Simulation summary

r2SCAN+rVV10 run on RbLi3Br4 [Cmc21] finished: atomic volume = 28.5 Å³ per atom
r²SCAN run on Ti4Ni3Cu [Pmm2, #25] finished: heat of formation = -0.29 eV atom⁻¹
GGA-PBE run on CaMgSi (calcium magnesium silicide) [Pnma, #62] finished: calculated density = 2.23 g/cm^3, energy relative to the most stable decomposition products = -82 meV atom⁻¹, cohesive energy = 3.10 eV atom⁻¹, D(E_F) = 0.04 per eV per atom
GGA-PBE run on Fe7SnN2 [P4/mmm, #123] finished: net spin moment = 0.00 μB/atom
HSE run on Zn3N2 (zinc nitride) [Ia-3, #206] finished: heat of formation = 0.06 eV atom⁻¹ [expt.: formation enthalpy = -22.2 kJ/mol, or -0.046 eV/atom (cubic D5_3 type, 298 K)]
r2SCAN+rVV10 run on Nb3TeI4Br3 [P3m1, #156] finished: net spin moment = 0.00 μB/atom
r²SCAN run on Na3Co3Ge2O10 [C2/m, #12] finished: atomic volume = 10.5 Å³ per atom
optB86b-vdW run on AuSe2Cl [Cmcm, #63] finished: calculated density = 7.07 g/cm^3, energy relative to the most stable decomposition products = -11 meV atom⁻¹, D(E_F) = 0.08 per eV per atom
HSE run on GaAl3O6 [R-3] finished: calculated smallest direct gap = 6.94 eV [expt.: GaAl3O6 (alloy, R-3c): band gap = 7.88 eV (film, XPS energy-loss onset)]
r²SCAN run on NaCrAs [P4/nmm, #129] finished: maximum local magnetic moment = 3.12 μB, J_s = 0.00 T, abs((N_↑ − N_↓)/(N_↑ + N_↓)) at E_F = 0.0 %, energy of the lowest non-ferromagnetic order relative to the ferromagnetic state = -121 meV per magnetic atom
GGA-PBEsol run on UVB4 [Cmmm, #65], compare: structure finished: volume V from the PBE functional revised for solids (PBEsol) = 9.70 Å³ per atom, PBEsol formation enthalpy ΔH_f at 0 K = -0.658 eV atom⁻¹, maximum atomic moment m_max at the PBEsol level = 0.00 μB
r2SCAN+rVV10 run on BaNi2BeGe [Cmcm], no spin finished: calculated density = 5.33 g/cm^3, cohesive energy = 4.22 eV atom⁻¹, D(E_F) = 0.487 per eV per atom
r²SCAN run on La2Mn2Ge3Si [I-4m2, #119] finished: heat of formation = -0.68 eV atom⁻¹
r²SCAN run on K2ZnO2 [Ibam, #72] finished: heat of formation = -1.48 eV atom⁻¹
r²SCAN run on NbReO6 [C2/m, #12], no spin finished: atomic volume = 16.3 Å³ per atom
GGA-PBE run on LiBiF6 (lithium hexafluorobismuthate) [R-3, #148] finished: net spin moment = 0.00 μB/atom
r²SCAN run on AlTaO4 (aluminium tantalate) [C2/m, #12] finished: calculated density = 6.41 g/cm^3, energy relative to the most stable decomposition products = 7 meV atom⁻¹, cohesive energy = 7.02 eV atom⁻¹ [expt.: AlTaO4 (alumotantite, Pbcn): density = 7.47 g/cm³]
GGA-PBE run on Cs2NaRuO4 [P-1, #2] finished: calculated density = 4.52 g/cm^3, energy relative to the most stable decomposition products = 19 meV atom⁻¹, cohesive energy = 3.99 eV atom⁻¹
r2SCAN+rVV10 run on AuI2Cl [Cm] finished: calculated density = 6.21 g/cm^3, cohesive energy = 2.13 eV atom⁻¹
r2SCAN+rVV10 run on Cr3GeN [P-42_1m, #113] finished: calculated density = 6.49 g/cm^3, energy relative to the most stable decomposition products = 39 meV atom⁻¹, cohesive energy = 4.37 eV atom⁻¹, D(E_F) = 0.47 per eV per atom
r2SCAN+U run on Fe3Cr4Nb3O20 [Cmmm, #65], element: Li finished: average Li binding energy at interstitial sites = 3.11 eV atom⁻¹, average open-circuit voltage (OCV) for Li insertion = 3.11 V, volume expansion upon Li insertion = 6.9 %, incorporated Li content x (atoms/f.u.) = 4, energy above the convex hull of competing phases when fully loaded with lithium = 113 meV atom⁻¹
r²SCAN run on Cl2O [I41/amd] finished: calculated energy gap = 1.39 eV
r²SCAN run on NaHS (sodium hydrogen sulfide) [R3m, #160] finished: G = 10 GPa, Young's modulus = 26 GPa
r2SCAN+rVV10 run on Fe5Cl14 [P-1, #2] finished: net spin moment = 0.00 μB/atom